DFT results

| Formula | Symmetry | Case | Method | Cell volume per atom [Å³ per atom] | experimental value |
|---|---|---|---|---|---|
| Hf7Ti16IrO48 | P1 | - | r2SCAN | 11.4 | - |
| ScInTe3 | Cmc21 | - | r2SCAN+rVV10 | 33.1 | - |
| LiNi2Cu3 | Pmma | - | r2SCAN+rVV10 | 11.1 | - |
| Zr4Ti3 | P63/m | - | r2SCAN | 20.8 | - |
| Cu8CrSn3Se4S8 | Cm | - | r2SCAN | 20.4 | - |
| SiSe2 | P21/c | - | r2SCAN+rVV10 | 28.2 | SiSe2 (Ibam): volume 28.28 Å³/atom (diffraction) |
| Hf2AlSi2 | P4/mbm | - | r2SCAN+rVV10 | 16.5 | - |
| SrBiFeTiO6 | P21 | - | r2SCAN+U | 12.3 | - |
| Dy4GeTe3 | Cmmm | - | r2SCAN+rVV10 | 27.8 | - |
| NaAg16Cu7P8S32 | I-4 | - | r2SCANh | 20.3 | - |
| Ca7Zr8Ge(BO3)16 | R3 | - | PBE0 | 11.4 | - |
| TmMn4Al8 | I4/mmm | - | r2SCAN | 15.3 | - |
| Co2Sn3S3 | R-3 | - | r2SCAN | 18.8 | - |
| Ca16MnV15O48 | P-1 | - | r2SCAN+U | 10.7 | - |
| MgZn2Sb2 | P-3m1 | no spin | r2SCAN+rVV10 | 23.1 | - |
| La2IrO6 | P21/c | - | r2SCAN | 14.7 | - |
| sigma-phase Ta2Ir | - | - | r2SCAN | 16.6 | - |
| Cd3V2O8 | P21 | - | r2SCAN | 14.0 | - |
| RhIn3 | P42/mnm | - | r2SCAN+rVV10 | 21.9 | - |
| B2 ScAl | Pm-3m | - | r2SCAN+rVV10 | 19.0 | - |
| Hg7Zn8SnS16 | P1 | - | r2SCANh | 22.7 | - |
| HgAl2S4 | Fd-3m | - | r2SCAN | 19.6 | HgAl2S4 (I-4): volume 22.07 Å³/atom (diffraction) |
| Pr15YI16O80 | C2 | - | r2SCAN | 14.8 | - |
| LaAuGe | P63mc | - | r2SCAN | 23.9 | volume 23.45 Å³/atom (diffraction) |